Computed values

* bcc niobium, at 12 GPa: LDA cell volume per atom 16 Å3/atom [measured: Nb (Im-3m) at ambient pressure: volume 18.56 Å³/atom (diffraction)]
* PbSiP2 [P3m1]: PBEsol cell volume per atom 26 Å3/atom